First-principles data

compound & space group & case & functional & volume per atom [Å3/atom] & lab value \\
\hline
WC-type NW & - & - & HSE06 & 10.0 & volume 10.23 Å³/atom (diffraction) \\
Ba$_{2}$Mg$_{5}$Si$_{3}$ & P4mm, no. 99 & - & WC & 25.0 & - \\
CdSn$_{2}$Te$_{4}$Zn & P3m1, no. 156 & +1% isotropic strain within the (0001) plane & rev-vdW-DF2 & 35.6 & - \\
BrCl$_{2}$Cs & P6$_{3}$/mmc, no. 194 & +1% isotropic strain within the (0001) plane & HSE06 & 52.4 & - \\
Al$_{3}$In$_{4}$Sb$_{7}$ & R3m, no. 160 & ordering with R3m symmetry, 14% of pairs unlike & PBEsol & 32.3 & - \\
CaCoGe & Pnma, no. 62 & external pressure of 6 GPa & PBEsol & 15.9 & - \\
MnTe$_{2}$ & R$\bar{3}$m, no. 166 & - & rev-vdW-DF2 & 25.3 & MnTe2 (Pa-3): volume 27.89 Å³/atom (diffraction) \\
SnGe4Si7 & P3m1 & +3% biaxial strain in the (0001) plane & GFN1-xTB (tight binding) & 24.4 & - \\
Mo$_{3}$NP & Cmcm, no. 63 & - & HSE06 & 12.4 & - \\
As$_{2}$C$_{2}$F$_{12}$N$_{2}$Te$_{4}$ & P2$_{1}$/c, no. 14 & external pressure of 1 GPa & PET-OMat-S+D3(BJ) (machine-learned potential) & 17.4 & - \\
AlBiO$_{3}$ & C2/m, no. 12 & - & WC & 12.2 & - \\
Se$_{3}$Ti$_{2}$ & R$\bar{3}$m, no. 166 & +1% [11$\bar{2}$0] uniaxial strain & BEEF-vdW & 22.0 & - \\
Ba$_{3}$Cu$_{2}$O$_{5}$ & Immm, no. 71 & - & CHGNet 0.3.0 (machine-learned potential) & 16.8 & - \\
CIn$_{2}$O & R$\bar{3}$m, no. 166 & - & MACE-MPA-0 (machine-learned potential) & 15.4 & - \\
Cs2NaNbOF5 & I4mm & -1% uniaxial strain along [110] & PBEsol & 16.8 & - \\
C$_{8}$H$_{7}$ClO$_{2}$Ru & P$\bar{1}$, no. 2 & external pressure of 2 GPa & r2SCAN+D3(BJ) & 10.1 & - \\
Al$_{7}$NiRh$_{2}$Ru$_{4}$ & C2/m, no. 12 & - & PBEsol & 12.9 & - \\
Mo4Co4SiGe3 & P-43m & - & PET-OMat-S (machine-learned potential) & 14.8 & - \\
C18H10Cl2P2 & P21/c & - & rVV10 & 11.9 & - \\
Nb$_{3}$Ta$_{2}$ & I4/mmm, no. 139 & - & HSEsol & 17.5 & - \\
BiCuO$_{2}$ & P6$_{3}$/mmc, no. 194 & - & PBEsol & 17.1 & - \\
CuIn$_{4}$Ni$_{2}$ & R$\bar{3}$m, no. 166 & - & HSE06 & 18.9 & - \\
Au$_{2}$CdLaZn$_{2}$ & P$\bar{3}$m1, no. 164 & - & r2SCAN & 20.7 & - \\
Mn$_{2}$S$_{3}$ & R$\bar{3}$c, no. 167 & external pressure of 1.5 GPa & MACE-MPA-0 (machine-learned potential) & 15.5 & - \\